Within HSE06, Al1 O3 Si1 [No. 162] is found to have a V/N of 10.7 Å3/atom.
Cd3ZnSSe3 [P3m1] (-0.75% uniaxial strain along [1-100]) was studied in Stillinger-Weber (force field), where its V/N equals 25.4 Å3/atom.
Within r2SCAN, N2 O1 Ta1 Y1 [No. 69] is found to have a V/N of 12.3 Å3/atom.
Within LDA, monoclinic benzene (C6H6) (at p = 3 GPa) is found to have a V/N of 7.2 Å3/atom. Measurements on C6H6 (P21/c) at ambient pressure find a volume of 8.51 Å³/atom (296 K, diffraction).
Within r2SCAN, BaPtIrSi2 [I-4m2] is found to have a V/N of 21.2 Å3/atom.
Within PBEsol, Ga2 S2 Te1 [No. 109] (ε_[100] = +1%, uniaxial) is found to have a V/N of 25.3 Å3/atom.
Within PET-OMat-S (machine-learned potential), Co2 Cu3 Ni3 [No. 6] is found to have a V/N of 11.1 Å3/atom.
Within PBEsol, Bi6 Ca1 Sr1 [No. 65] (ordered P4/mmm structure) is found to have a V/N of 30.3 Å3/atom.
Within GFN1-xTB (tight binding), As1 Ga10 N8 P1 [No. 21] is found to have a V/N of 14.8 Å3/atom.
Within PBEsol, Mn2PdNiSb2 [R3m] (+1% biaxial strain in the (0001) plane) is found to have a V/N of 17.9 Å3/atom.
B2 Cd1 O4 [No. 87] was studied in MACE-MPA-0 (machine-learned potential), where its V/N equals 11.0 Å3/atom.
Cd1 Cu2 Se4 Sn1 [No. 25] was studied in PBEsol, where its V/N equals 24.2 Å3/atom. When Cd1 Cu2 Se4 Sn1 (I-42m) is measured, the volume is 24.26 Å³/atom (diffraction).